crystal; symmetry; case; theory; remark; result; experiment
tetragonal P4 S1 Y5; I4/m, No. 87; (110) surface plane, thickness t = 12.5 Å; TASK; -; density of states within about 0.2 eV of the Fermi level 0.163 states/eV per atom; -
trigonal C1 N1 P2 Ti4; P-3m1, No. 164; (11-20) surface plane, thickness t = 4.7 Å; HSEsol; -; calculated band gap 0.00 eV; -
Ba2Cu2BiS5; C2/m; (010) surface, 6.0 Å film; r2SCAN+D3(BJ)-ATM; -; work function 4.15 eV; -
Hf5Zr3N4; Cm; -; r²SCAN; -; volume 15.8 Å³/atom; -
cubic palladium nickel antimonide (PdNiSb); F-43m, No. 216; (110) surface plane, thickness t = 10.4 Å; HSE; -; calculated band gap 0.00 eV; -
ZrRuFeSn; F-43m; (110) surface, 11.1 Å film; HSE; -; net magnetic moment 0.43 μB/atom; -
CuZnBi; -; Ge substituting for Bi in a sheet, 1 in 8; GGA-PBEsol; doubtful; work function 3.98 eV; -
monoclinic hafnium zirconium titanium nitride (Hf3Zr2Ti2N7); C2/m, No. 12; (100) surface plane, thickness t = 9.8 Å; GGA-PBEsol; -; surface energy 2.18 J/m2; -
monoclinic titanium niobium nitride (Ti2Nb3N5); C2/m, No. 12; (010) surface plane, thickness t = 4.3 Å; HSE; doubtful; density of states within about 0.2 eV of the Fermi level 0.387 states/eV per atom; -
cubic intermetallic TiFeNiAl; F-43m, No. 216; neutral iron antisite on the titanium site, supercell of 32 atoms; r²SCAN; -; "mean outward shift of the defect site's first shell of neighbours -0.032 Å; largest shift of a host atom 0.052 Å"; -
tetragonal intermetallic SrPtZn; P4/nmm, No. 129; (100) surface plane, thickness t = 6.5 Å; rev-vdW-DF2; -; work function 3.52 eV; -
orthorhombic intermetallic BaCaPb; Pnma, No. 62; (100) surface plane, thickness t = 8.8 Å; GGA-PBEsol; doubtful: the cells may differ in a second way, such as a distortion that only some of them made, so their differences needn't come from the stated change; work function 3.58 eV; -
orthorhombic Al3 Ga2 P3 Sb2; Imm2, No. 44; (010) surface plane, thickness t = 10.1 Å; HSE; -; ionization energy 5.11 eV; -
Pu2Pd2In; P4/mbm; -; GGA-PBEsol; not the ground state; net magnetic moment 2.17 μB/atom; -
BaSrHgSn; F-43m; neutral Hg-on-Ba antisite, 32-atom cell, from the pure elements; GGA-PBEsol; -; formation energy 1.60 eV; -
tetragonal ordered Sn0.5Ge0.5; P-4m2, No. 115; -; HSE; -; density of states within about 0.4 eV of the Fermi level 0.062 states/eV per atom; -
orthorhombic B1 Se1; Fmm2, No. 42; two-dimensional structure, 2 layers thick; revTPSS; doubtful: the result may owe much to the strain of another method's geometry; ionization energy 5.42 eV; -
triclinic Ag1 Bi1 P2 S6; P-1, No. 2; substitutional titanium impurity at the bismuth site, 1 of 4 replaced; DD-r2SCANH; -; "calculated widest gap near the Fermi level 2.419 eV; calculated gap between filled and empty levels 2.419 eV; net spin moment of the cell 1 μB; largest spin moment on one atom 0.887 μB"; undoped Ag1 Bi1 P2 S6 (P-1): band gap = 1.7 eV (powder, 295 K, diffuse reflectance)
tetragonal intermetallic TiBi4; P4/mcc, No. 124; (100) surface plane, thickness t = 13.9 Å; GGA-PBEsol; doubtful; density of states within about 0.2 eV of the Fermi level 0.945 states/eV per atom; -
monoclinic intermetallic MgCu5; C2/m, No. 12; (110) surface plane, thickness t = 10.0 Å; MS0; -; calculated band gap 0.00 eV; -
monoclinic copper tin telluride (Cu2SnTe3); Cm, No. 8; substitutional silver impurity at the copper site, 1 of 10 replaced; GGA-PBEsol; -; density of states within about 0.4 eV of the Fermi level 0.234 states/eV per atom; -
Ba2SbSnP; P21/m; -; N12-SX; -; calculated smallest direct gap 0.865 eV; -
orthorhombic intermetallic Ta5Cr; Cmmm, No. 65; (100) surface plane, thickness t = 9.2 Å; r²SCAN; -; surface energy 2.53 J/m2; -
orthorhombic ordered Ga0.625Al0.375P; Pmm2, No. 25; neutral missing phosphorus atom (site 2 of 5), supercell of 32 atoms; GGA-PBEsol; doubtful: the moment doesn't fit the electron count, so bands are partly filled on this k-mesh; "net spin moment of the cell 0.888 μB; largest spin moment on one atom 0.089 μB"; -
orthorhombic intermetallic Mg5Au6Ga; Immm, No. 71; (001) surface plane, thickness t = 20.8 Å; GGA-PBEsol; -; work function 4.10 eV; -
Ti2Pt2NiCuAl2; P-4m2; -; GGA-PBEsol; -; density of states within about 0.4 eV of the Fermi level 0.618 states/eV per atom; -
tetragonal ordered Ga0.8Al0.2As; I-4m2, No. 119; substitutional tellurium impurity at the arsenic site (site 1 of 3), 1 of 15 replaced; r2SCAN+SOC; doubtful: it includes the strain energy of another functional's geometry; substitution energy 1.48 eV; -
orthorhombic intermetallic La2IrPd; Amm2, No. 38; (010) surface plane, thickness t = 7.9 Å; r²SCAN; -; surface energy 1.10 J/m2; -
trigonal intermetallic Sr2Ca4La; P3m1, No. 156; neutral missing calcium atom (next to 6 Ca and 6 Sr), 28-atom host supercell, chemical potentials taken from the elemental phases; r2SCAN+SOC; -; formation energy 1.23 eV; -
tetragonal intermetallic Ni4AuAl3; P4/mmm, No. 123; neutral missing gold atom, 32-atom host supercell, chemical potentials taken from the elemental phases; GGA-PBEsol; -; formation energy 1.97 eV; -
LaAu6Si2; P4/mmm; neutral Si vacancy, 36-atom cell; BEEF-vdW; -; density of states within about 0.4 eV of the Fermi level 0.352 states/eV per atom; -
tetragonal intermetallic Pd3Al; P4/mbm, No. 127; neutral missing palladium atom (13-fold site), Pd-rich case, periodic cell with 32 atoms; HSE; doubtful: it includes the strain energy of another functional's geometry; formation energy 1.74 eV; -